DFT results

Crystal & Symmetry & System & Functional & Result & measured \\
\hline
TlAsO2 & Cc & - & HSE06 hybrid DFT & computed energy gap 3.3 eV & - \\
Ba3Ti3O6(BO3)2 & P-62m & - & r2SCAN meta-GGA & volume per atom 13 Å3/atom & volume 13.03 Å³/atom (diffraction) \\
YB6 & Pm-3m & - & r2SCAN meta-GGA & modulus of rigidity (G) 88 GPa; Young's modulus 227 GPa & Young's modulus 383 GPa \\
MgCo6P4 & P-6m2 & - & r2SCAN meta-GGA & bulk modulus B_0 212 GPa & - \\
Ti6GaSn & P-6m2 & (10-10) surface & DFT (PBEsol) & surface energy per unit area 1.9 J/m^2 & - \\
chalcostibite CuSbS2 & - & - & r2SCAN+D4 & interlayer sliding barrier 25.78 meV Å⁻² & - \\
Sc3VO6 & R-3 & - & harmonic phonons (r2SCAN+U, with PBEsol+U's Born charges) & r2SCAN+U frequency of the lowest zone-center optical mode (imaginary reported as negative) 150 cm-1; r2SCAN+U maximum zone-center phonon frequency without the nonanalytic correction 697 cm-1; lowest vibrational frequency among modes that double the unit cell (r2SCAN with Hubbard U, negative for an unstable mode) 105 cm-1; wavenumber of the largest imaginary mode at the r²SCAN+U level (written as negative, 0 if absent) 0 cm-1; maximum phonon frequency (r2SCAN+U) 720 cm-1; mean phonon wavenumber at the r²SCAN+U level 371 cm-1 & - \\
Ba4O3 & R-3m & (0001) surface & r2SCAN+rVV10 & work function Φ 3.5 eV & - \\
Cs2RuO4 & Pnma & - & r2SCAN meta-GGA & elongation of the Wulff polyhedron 1.05; flatness of the minimum-surface-energy crystal shape 1.103; average surface energy γ_avg of the Wulff particle 0.23 J/m^2; formation energy of a 5 nm nanoparticle -1.459 eV/atom & - \\
CdZn2Te2S & Cmc2_1 & - & r2SCAN+rVV10, without spin-orbit coupling, averaged at 300 K, over all directions & mean hole effective mass m_h* 0.73 m0 & - \\
Sr3Al3N5 & P-1 & (-111) surface & r2SCAN meta-GGA & surface energy per unit area 1.2 J/m^2 & - \\
La2I2Br & R-3m & (0001) surface & r2SCAN+rVV10 & work function Φ 3.7 eV & - \\
LaAgTe2 & P2/m & - & r2SCAN+rVV10 & mass per unit volume 6.24 g/cm^3; energy above the lowest-energy combination of other phases 68 meV per atom; cohesive energy (E_coh) 4.26 eV/atom & - \\
Ba2IrO3 & Immm & - & r2SCAN meta-GGA & volume per atom 17 Å3/atom & - \\
Ba3SiO5 & I4/mcm & - & DD-RSH-CAM with spin-orbit coupling & computed DD-RSH-CAM E_g(min. direct) − E_g(fundamental) 0.03 eV & - \\
GaO & Imm2 & - & r2SCAN+rVV10 & bulk modulus B_0 67 GPa & - \\